Within PBEsol, Hf2 O8 Ti1 W1 in Cmm2 (-1.2% uniaxial strain parallel to [001]) is found to have a volume per atom of 12 Å³/atom.
Within PBEsol, C4 Si3 Ta1 in P3m1 (+1.6% uniaxial strain parallel to [11$\bar{2}$0]) is found to have a volume per atom of 11 Å³/atom.
Within SevenNet-0 (machine-learned potential), Ta2AsP in P-6m2 (+2% uniaxial strain along [11-20]) is found to have a volume per atom of 17 Å³/atom.
When Sr (Fm-3m) is measured, the volume is 56.32 Å³/atom (diffraction). body-centered cubic Sr was studied in LAK, where its volume per atom equals 56 Å³/atom.
Within PBE, C3 Hf2 Zr1 in P$\bar{3}$m1 is found to have a volume per atom of 13 Å³/atom.
O6 Pb2 Sn1 Ti1 in P4mm (-1.2% uniaxial strain parallel to [001]) was studied in LDA, where its volume per atom equals 13 Å³/atom.
Within PBEsol, Mn2Fe2PtNi3 in Amm2 (+0.5% uniaxial strain along [100]) is found to have a volume per atom of 12 Å³/atom.
As1 Bi2 Cl1 Lu2 in P3m1 (at p = 4 GPa) was studied in PBE+D3(BJ), where its volume per atom equals 25 Å³/atom.
antiperovskite Cr$_{3}$GaN in Pm$\bar{3}$m (+3% uniaxial strain parallel to [111]) was studied in PET-OMAD-S (machine-learned potential), where its volume per atom equals 11 Å³/atom.
Ge1 Pb3 Sn2 in Imm2 (ε$_{biax}$ = +1.5% in the (010) plane) was studied in PBE, where its volume per atom equals 39 Å³/atom.
In experiments on unstrained Si3N4 (P63/m), the volume is 10.39 Å³/atom (200 K, diffraction). Within PBEsol, β-Si3N4 in P63/m (-0.75% uniaxial strain along [0001]) is found to have a volume per atom of 10 Å³/atom.
Within PBE+U, Au2 Mn1 O4 Si1 in Pc is found to have a volume per atom of 16 Å³/atom.
Within MACE-MPA-0 (machine-learned potential), Zr4Ti3N7 in C2/m (+2% biaxial strain in the (001) plane) is found to have a volume per atom of 11 Å³/atom.
HfZrN2 in P-6m2 (+0.5% uniaxial strain along [1-100]) was studied in PBE, where its volume per atom equals 12 Å³/atom.
Li1 Ni2 O4 Sc1 in P4/nmm was studied in PBE+U, where its volume per atom equals 11 Å³/atom.
Measurements on Co (Fm-3m) find a volume of 11.13 Å³/atom (291 K, diffraction). bcc Co was studied in r2SCAN, where its volume per atom equals 11 Å³/atom.
Within PBEsol, Cd1 In1 O4 Sc1 in R3m is found to have a volume per atom of 14 Å³/atom.
Mg1 O3 Zn2 in P3m1 (ε$_{biax}$ = +1.5% in the (10$\bar{1}$0) plane) was studied in PET-OMat-S+D3(BJ) (machine-learned potential), where its volume per atom equals 12 Å³/atom.
CsB2C6 in Amm2 was studied in PBE, where its volume per atom equals 16 Å³/atom.
Ga2HfZrP4F2 in Imm2 (at 8 GPa) was studied in PBEsol, where its volume per atom equals 15 Å³/atom.
Within PBE, SrGaAl2Si in P-3m1 (+2% uniaxial strain along [1-100]) is found to have a volume per atom of 24 Å³/atom.
Cs2 O6 S1 Se1 Zn1 in R3m was studied in PBEsol, where its volume per atom equals 17 Å³/atom.
Within PBEsol, Mo3 Ta1 W4 in Cmmm (-1% uniaxial strain parallel to [010]) is found to have a volume per atom of 16 Å³/atom.
In experiments on unstrained SnO (P4/nmm), the volume is 17.46 Å³/atom (diffraction). Within LDA, α-SnO (ε$_{biax}$ = -1.6% in the (100) plane) is found to have a volume per atom of 16 Å³/atom.
YSc2N3 in I4/mmm (+2.4% biaxial strain in the (001) plane) was studied in PBEsol, where its volume per atom equals 13 Å³/atom.
Cd1 Zr2 in I4/mmm was studied in TPSS, where its volume per atom equals 22 Å³/atom.
Within r2SCAN, Al2 Mg1 O6 Zr1 in R32 is found to have a volume per atom of 9 Å³/atom.
In3 La5 in P6$_{3}$/mcm was studied in r2SCAN, where its volume per atom equals 35 Å³/atom.
As measured, HfO2 (Fm-3m) has a volume of 11.15 Å³/atom (diffraction). Within MACE-MPA-0 (machine-learned potential), c-HfO$_{2}$ is found to have a volume per atom of 11 Å³/atom.
ordered Ga$_{0.2}$Al$_{0.8}$As in R3m (ε$_{biax}$ = +0.5% in the (11$\bar{2}$0) plane) was studied in PET-OMat-S (machine-learned potential), where its volume per atom equals 24 Å³/atom.
C4 Sr1 Zr1 in C2/m was studied in PBEsol, where its volume per atom equals 14 Å³/atom.
Within MACE-MPA-0+D3(BJ) (machine-learned potential), S1 Te1 W1 in R3m (R3m configuration, 40% heteroatomic pairs) is found to have a volume per atom of 21 Å³/atom.